Calculations on cubic perovskite TiPbO$_3$ with LDA yield a calculated E$_g$ (direct) of 1.555 eV.
With PBE0@PBE, we obtain for SnCdTl$_2$Te$_4$ [#121] (+1.5% [110] uniaxial strain) a calculated E$_g$ (direct) of 1.698 eV.
With PBEsol, we obtain for AuO$_2$ [#136] a density of states N(E) averaged over approximately E$_F$ ± 0.2 eV of 0.325 states/eV per atom.
Calculations on Cd2SeTe [P3m1] with PBE yield a C$_{33}$ of 67.19 GPa, a C$_{44}$ of 11.49 GPa, a polycrystalline Poisson's ratio ν (Hill average) of 0.345, a polycrystalline longitudinal elastic wave velocity v$_l$ of 3.249 km s⁻¹, a polycrystalline transverse sound velocity of 1.579 km s⁻¹ and a θ$_D$ from the mean sound velocity of 164.7 K.
Calculations on Na4AsBr [I4/mmm] (under biaxial strain of -3% in the (001) plane) with vdW-DF-C09 yield an elastic strain energy of 7.074 meV/atom and a mean in-plane normal stress in the tension-positive convention of -1.391 GPa.
With PET-MAD-S 1.6 (machine-learned potential), we obtain for delta1-MoN (under uniaxial strain of +2% in the [1$\bar{1}$00] direction, other dimensions fixed) a lowest zone-centre optic mode frequency (negative when imaginary) of 291.4 1/cm.
With SevenNet-0 (machine-learned potential), we obtain for MnCuSe$_2$ [#166] a cell volume per atom of 18.3 Å3/atom.
With PBE+U, we obtain for V$_2$HgAg$_2$O$_7$ [#113] a magnetic moment of 0.00 μB per atom.
With PBEsol, we obtain for orthorhombic Mo$_2$C ((001) biaxial strain, ε = +1%) a density of states N(E) averaged over approximately E$_F$ ± 0.4 eV of 0.579 states/eV per atom, an elastic strain energy of 4.477 meV/atom and a mean in-plane normal stress in the tension-positive convention of 5.504 GPa.
With GLLB-SC, we obtain for HfSi$_5$N$_8$ [#6] a m$_e$* of 0.92 m_0.
With HSEsol, we obtain for ZrSiC$_2$ [#186] ((0001) biaxial strain, ε = -2.4%) a calculated E$_g$ (direct) of 1.443 eV.
With PBE, we obtain for AlIn$_2$P$_2$As [#156] a m$_e$* of 0.06 m_0.
With r2SCAN, we obtain for ordered InTe$_{0.5}$S$_{0.5}$ [#69] a ΔH$_f$ of -0.46 eV per atom.
Calculations on Ga$_3$Sc$_2$BN$_6$ [#8] with PBE yield a m$_e$* of 0.31 m_0.
In experiments on IrY (Pm-3m), the volume is 19.65 Å³/atom (diffraction). With LAK, we obtain for B2 IrY a cell volume per atom of 20.7 Å3/atom.
With PBEsol, we obtain for Cu$_3$Ni$_2$ [#12] ((001) biaxial strain, ε = -1.5%) an elastic strain energy of 4.571 meV/atom and a mean in-plane normal stress in the tension-positive convention of -4.321 GPa.
With PBEsol, we obtain for Fe$_2$LaBaO$_6$ [#225] (under uniaxial strain of -3% in the [111] direction, other dimensions fixed) an average distance from each atom to its closest neighbor of 2.058 Å, a minimum distance from La to its nearest neighbors of 2.668 Å and a longest La bond length in the first coordination shell of 2.722 Å.
Calculations on Pt$_4$TiTe$_6$Se$_4$ [#156] with LDA yield a density of states N(E) averaged over approximately E$_F$ ± 0.4 eV of 0.391 states/eV per atom.
Calculations on GaCd$_2$Tb [#225] with PBE yield a mean Fermi speed of 2.055 10⁵ m/s, a spin polarization near E$_F$ of -65.69 % and a largest local spin magnetic moment μ$_{spin}$ of 6.469 μB.
With B3LYP, we obtain for cubic SrZrO3 [Pm-3m] a calculated energy gap of 5.20 eV.
Calculations on Ti$_2$WNbO$_8$ [#6] ((001) biaxial strain, ε = -1.5%) with rSCAN yield a density of states N(E) averaged over approximately E$_F$ ± 0.4 eV of 0.386 states/eV per atom.
Measurements on unstrained AgInSe2 (I-42d) find a volume of 27.00 Å³/atom (diffraction). Calculations on chalcopyrite AgInSe2 [I-42d] (-2% biaxial strain in the (001) plane) with LDA yield a cell volume per atom of 26.4 Å3/atom.
Calculations on In2GaAlO6 [P-6m2] with PBE yield a C$_{33}$ of 274.6 GPa, a C$_{44}$ of 97.27 GPa, a polycrystalline Poisson's ratio ν (Hill average) of 0.303, a polycrystalline longitudinal elastic wave velocity v$_l$ of 6.828 km s⁻¹, a polycrystalline transverse sound velocity of 3.632 km s⁻¹ and a θ$_D$ from the mean sound velocity of 533.6 K.
Calculations on AlCoAg$_2$ [#123] with rev-vdW-DF2 yield a calculated energy gap of 0.00 eV.
Calculations on Ru$_2$NbTi [#51] ((001) biaxial strain, ε = +2%) with PBE yield a density of states N(E) averaged over approximately E$_F$ ± 0.2 eV of 0.754 states/eV per atom, an elastic strain energy of 11.94 meV/atom and a mean in-plane normal stress in the tension-positive convention of 6.240 GPa.
Calculations on hcp Nb with PBEsol yield a density of states N(E) averaged over approximately E$_F$ ± 0.2 eV of 1.336 states/eV per atom and a mean Fermi speed of 5.067 10⁵ m/s.
With GFN1-xTB (tight binding), we obtain for ordered Mo$_{0.25}$W$_{0.75}$S$_2$ [#44] ((001) biaxial strain, ε = -0.8%) a m$_e$* of 0.86 m_0.
With PBE, we obtain for TaTi [#65] (-2.4% [100] uniaxial strain) a lowest zone-centre optic mode frequency (negative when imaginary) of 23.86 1/cm.
With PBEsol, we obtain for a sheet of WMoSe4 a hole conductivity effective mass (directional harmonic mean) of 0.532 m_0.
Measurements on GaAs (P63mc) find a highest zone-centre phonon of 267 cm⁻¹ (nanostructure, Raman scattering at room temperature). Calculations on WZ GaAs (+2.4% [0001] uniaxial strain) with MS2 (remark: without LO-TO splitting) yield a highest Γ-point phonon frequency of 272 1/cm.
With PBEsol, we obtain for Al$_3$Ni$_5$ [#65] ((001) biaxial strain, ε = -2%) a calculated energy gap of 0.00 eV.
With PBE, we obtain for zinc-blende GaSb [F-43m] a total-energy difference E − E_Pm$\bar{3}$m of -295.7 meV/atom.